Computed values

At the optB88-vdW level, LiInH2F2 (space group R3m) (at 4 GPa) shows a mean electron mass of 0.50 electron masses.
Experiment gives unstrained WS2 (P63/mmc) a smallest direct gap of 1.98 eV (300 K, A exciton transition energy, exciton binding not added). At the hybrid DFT (HSE06) level, the tungsten sulfide WS2 (space group P63/mmc) (+4.5% uniaxial strain along [1-100]) shows a calculated smallest direct gap of 2.031 eV.
At the GFN1-xTB (tight binding) level, the tungsten molybdenum rhenium sulfide WMo2ReS8 (space group P-6m2) (remark: doubtful: it relaxed to a cell whose proportions differ from the given one's by over 8%; without LO-TO splitting) shows a top optical phonon of 438 cm⁻¹.
According to hybrid DFT (HSE06), ordered Si0.5Ge0.5 (space group P-3m1) has a calculated smallest direct gap of 0.798 eV.
According to DFT (LDA), GaSBr (space group Pmmn) (-1.2% uniaxial strain along [010]) has a volume of 21.9 Å³ per atom.
At the PBE+D3(BJ) level, TiPBr (space group P3m1) (-1.5% biaxial strain in the (0001) plane) shows an energy relative to the unstrained cell of 4.403 meV/atom and a mean in-plane stress, positive in tension of -2.130 GPa.
At the rev-vdW-DF2 level, CrPS4 (space group C2/m) (spins ferromagnetic) shows a net moment of 0.50 μB per atom.
According to DFT-PBEsol, Y2PdInSn4 (space group P4/mmm) (+1.5% uniaxial strain along [110]) has a volume of 23.0 Å³ per atom.
At the MACE-MPA-0 (machine-learned potential) level, the magnesium lanthanum tantalum oxide Mg2LaTaO6 (space group R-3) (+2% biaxial strain in the (0001) plane) shows a volume of 13.5 Å³ per atom.
According to HSE06@PBE, ordered Cd0.5Zn0.5SiS3 (space group R3) (+2.25% shear strain between [11-20] and [1-100]) has a calculated smallest direct gap of 2.411 eV.
At the DFT-PBEsol level, ordered Hf0.5Ti0.5O2 (space group Pc) (-0.5% biaxial strain in the (010) plane) (remark: doubtful) shows a mean electron mass of 2.90 electron masses.
At the DFT-PBEsol level, AlSbP2Br2 (space group P2/m) shows a volume of 23.3 Å³ per atom.
According to LAK, the lanthanum bismuth aluminum oxide LaBiAl2O6 (space group P4/mmm) has a volume of 11.0 Å³ per atom.
At the DFT-PBEsol level, TaWGeSi3 (space group P4mm) (+6.75% shear strain between [100] and [001]) shows a density of states at the Fermi level of 0.227 states/eV per atom, an energy relative to the unstrained cell of 40.20 meV/atom and a shear stress of 13.31 GPa.
According to BLYP, MnFe2Ni9 intermetallic (space group Cmmm) has a net moment of 1.21 μB per atom.
At the DFT (r2SCAN) level, the tantalum rhenium molybdenum phosphide Ta2ReMoP4 (space group Pmm2) shows a density of states within about 0.2 eV of the Fermi level of 0.484 states/eV per atom.
At the DFT (r2SCAN) level, ZrVS2Se2 (space group P3m1) shows a net moment of 0.17 μB per atom.
According to optB88-vdW, AlBP2 (space group C2/m) has a density of states within about 0.2 eV of the Fermi level of 0.282 states/eV per atom.
Experiment gives FeS2 (Pa-3) a bulk modulus of 139.5 GPa (pyrite, 298 K). According to DFT-PBE, pyrite FeS2 has a bulk modulus of 157 GPa.
According to SevenNet-l3i5 (machine-learned potential), the titanium indium oxide TiInO3 (space group R3c) has an elastic constant C44 of 43.02 GPa.
In the lab, NaSb (P21/c) shows a volume of 29.80 Å³/atom (diffraction). According to DFT (r2SCAN), the sodium antimonide NaSb (space group P63/mmc) has a volume of 36.6 Å³ per atom.
At the LAK level, RuNiCu3 intermetallic (space group I4mm) shows a density of states within about 0.2 eV of the Fermi level of 0.913 states/eV per atom.
At the LAK level, Co2AgAl2 intermetallic (space group I4/mmm) shows a density of states within about 0.2 eV of the Fermi level of 0.525 states/eV per atom, a spin polarisation near the Fermi level of -49.87 % and a largest spin moment on one atom of 1.639 μB.
According to DFT-PBE, Sc4In3N7 (space group C2/m) (-1% uniaxial strain along [010]) has a hole mass (harmonic mean over directions) of 0.477 m_e, an energy relative to the unstrained cell of 0.910 meV/atom and a uniaxial stress, positive in tension of -2.438 GPa.
At the rev-vdW-DF2 level, CdPb3Cu2O6 (space group P4mm) shows an energy of formation of -0.94 eV per atom.
According to vdW-DF, beta-tin Ge (space group I41/amd) has a density of states within about 0.2 eV of the Fermi level of 0.474 states/eV per atom and a mean Fermi velocity of 11.86 10⁵ m/s.
According to PBE+D3(BJ), ordered Ga0.5Al0.5As (space group P3m1) (-0.8% biaxial strain in the (0001) plane) (remark: without LO-TO splitting) has a top optical phonon of 364 cm⁻¹.
According to DFT-PBE, ordered AlTa0.5Nb0.5O4 (space group Pnc2) has a calculated band gap of 2.95 eV.
According to MACE-MPA-0 (machine-learned potential), PtCu intermetallic (space group Pm-3m) has a volume of 13.8 Å³ per atom.
At the DFT-PBEsol level, Pb3ZrTi2O9 (space group Pmm2) (remark: doubtful) shows a mean electron mass of 1.07 electron masses.
At the DFT (LDA) level, ordered AlP0.5As0.5 (space group R3m) (+1.2% biaxial strain in the (0001) plane) shows a volume of 21.6 Å³ per atom.
At the PET-OMat-S (machine-learned potential) level, Y3ScAu4 (space group Im-3m) (remark: without LO-TO splitting) shows a top optical phonon of 158 cm⁻¹.